First-principles data

At the PET-MAD-S 1.6 (machine-learned potential) level, MgZn3O4 [No. 156] (uniaxially strained by -1% along [0001]) shows an average volume per atom of 12 Å3/atom.

At the WC level, NbZr2O6 [P-3m1] (+2.4% biaxial strain in the (0001) plane) shows an average volume per atom of 11 Å3/atom.

At the PBE level, CuSb2Au [No. 65] shows an average volume per atom of 23 Å3/atom.

At the PET-OMat-S (machine-learned potential) level, ScGaAl2N4 [No. 99] (uniaxially strained by -2% along [100]) shows an average volume per atom of 10 Å3/atom.

According to PET-MAD-S 1.6 (machine-learned potential), Ca2InN [No. 63] has an average volume per atom of 22 Å3/atom. In experiments on it, the volume is 22.16 Å³/atom (diffraction).

At the GFN1-xTB (tight binding) level, Sn3Si5 [Cmm2] (+2% uniaxial strain along [100]) shows an average volume per atom of 25 Å3/atom.

At the SevenNet-0 (machine-learned potential) level, Zr6Al2CO [C2/m] (+2.4% biaxial strain in the (001) plane) shows an average volume per atom of 18 Å3/atom.

At the PBEsol level, Zr2SiO3 [No. 187] shows an average volume per atom of 13 Å3/atom.

According to CHGNet 0.3.0 (machine-learned potential), β-ZnP2O6 (uniaxially strained by +1% along [100]) has an average volume per atom of 14 Å3/atom. Experimentally, unstrained ZnP2O6 (Cc) has a volume of 13.17 Å³/atom (293 K, diffraction).

At the GFN1-xTB (tight binding) level, SnGeSi6 [No. 160] shows an average volume per atom of 23 Å3/atom.

According to r2SCAN, Li6SbPTe8 [No. 38] has an average volume per atom of 30 Å3/atom.

According to PBEsol, zinc-blende CdTe [F-43m] has an average volume per atom of 34 Å3/atom. When it is measured, the volume is 34.01 Å³/atom (diffraction).

At the PBEsol level, CaZnO2 [No. 115] ((001) in-plane biaxial strain of -1.5%) shows an average volume per atom of 13 Å3/atom.

According to r2SCAN, Ge7Si [Pmn21] has an average volume per atom of 22 Å3/atom.

According to PBEsol, CuCdSn2O6 [R3] (at 10 GPa) has an average volume per atom of 11 Å3/atom.

According to r2SCAN, Hf2ZrTiO8 [Cm] (-2% biaxial strain in the (010) plane) has an average volume per atom of 13 Å3/atom.

At the PET-OMAD-S+D3(BJ) (machine-learned potential) level, SnSiO4 [No. 65] shows an average volume per atom of 10 Å3/atom.

According to PBE+D3(BJ), HfSSe [P2/m] has an average volume per atom of 23 Å3/atom.

At the MACE-MPA-0 (machine-learned potential) level, B2 PdIn (uniaxially strained by -2% along [110]) shows an average volume per atom of 18 Å3/atom.

At the PBE level, TiNi4As2 [No. 136] (uniaxially strained by -1.5% along [110]) shows an average volume per atom of 13 Å3/atom.

According to PBE, alpha-ZrSi ((001) in-plane biaxial strain of +3%) has an average volume per atom of 19 Å3/atom. Measurements on unstrained ZrSi (Pnma) find a volume of 17.41 Å³/atom (diffraction).

At the rev-vdW-DF2 level, Sn2GePb [No. 156] (uniaxially strained by -2% along [0001]) shows an average volume per atom of 35 Å3/atom.

According to PBE, GaAlAsSb [No. 156] ((0001) in-plane biaxial strain of -1%) has an average volume per atom of 27 Å3/atom.

At the PBEsol level, zinc-blende GaP shows an average volume per atom of 21 Å3/atom. Measurements on it find a volume of 20.24 Å³/atom (diffraction).

At the optB88-vdW level, CdSn2GeO4 [No. 8] (at a pressure of 4.5 GPa) shows an average volume per atom of 15 Å3/atom.

At the PBE level, RuPdNi2Ge4 [Pm] (+2.25% biaxial strain in the (100) plane) shows an average volume per atom of 15 Å3/atom.

According to MACE-MPA-0 (machine-learned potential), ScCoO3 [No. 99] (at a pressure of 3 GPa) has an average volume per atom of 12 Å3/atom.

According to PBEsol, PbSi2C3 [No. 156] (at a pressure of 3 GPa) has an average volume per atom of 12 Å3/atom.

At the r2SCAN+D3(BJ) level, NbReS2Se2 [P-6m2] (-3% biaxial strain in the (0001) plane) shows an average volume per atom of 19 Å3/atom.

According to PET-OMAD-S (machine-learned potential), KLaTi2O6 [No. 38] has an average volume per atom of 12 Å3/atom.

According to LDA, WMo3C4 [P63/mmc] has an average volume per atom of 10 Å3/atom.

According to PET-OMat-S (machine-learned potential), Zn8Se7Te [No. 160] (uniaxially strained by -0.75% along [0001]) has an average volume per atom of 24 Å3/atom.